SeSn2Te (space group R-3m) | DFT-r2SCAN | cell volume per atom 29.5 Å³ per atom
ZrMoSe3Te (space group P3m1), -2.4% biaxial strain in the (0001) plane | r²SCAN+rVV10 | cell volume per atom 23.3 Å³ per atom
L11 CuPt (space group R-3m), uniaxial strain ε = -1% along [0001] | DFT-PBE | cell volume per atom 14.0 Å³ per atom
InAlN2 (space group P3m1) | DFT (LDA) | cell volume per atom 12.6 Å³ per atom
orthorhombic cobalt diantimonide, uniaxial strain ε = +2% along [010] | DFT-PBEsol | cell volume per atom 19.8 Å³ per atom
alpha-tungsten diphosphide, uniaxial strain ε = +2.4% along [001] | DFT (LDA) | cell volume per atom 14.4 Å³ per atom; vs experiment: unstrained WP2 (C2/m): volume 14.60 Å³/atom (diffraction)
AuC2Sc (space group P4/nmm) | PET-OMat-S (machine-learned potential) | cell volume per atom 13.4 Å³ per atom
BiO4Se2Y3 (space group Amm2), -1% (010) biaxial strain | DFT (LDA) | cell volume per atom 16.7 Å³ per atom
CdCuO8W2 (space group P2) | SevenNet-0 (machine-learned potential) | cell volume per atom 12.6 Å³ per atom
alane (space group R-3c) | PW91 | cell volume per atom 8.5 Å³ per atom; vs experiment: AlH3 (Pnnm): volume 9.52 Å³/atom (293 K, diffraction)
NiAg (space group P-6m2) | DFT-r2SCAN | cell volume per atom 13.9 Å³ per atom
Co2ZrTiO6 (space group R3) | SevenNet-l3i5 (machine-learned potential) | cell volume per atom 11.3 Å³ per atom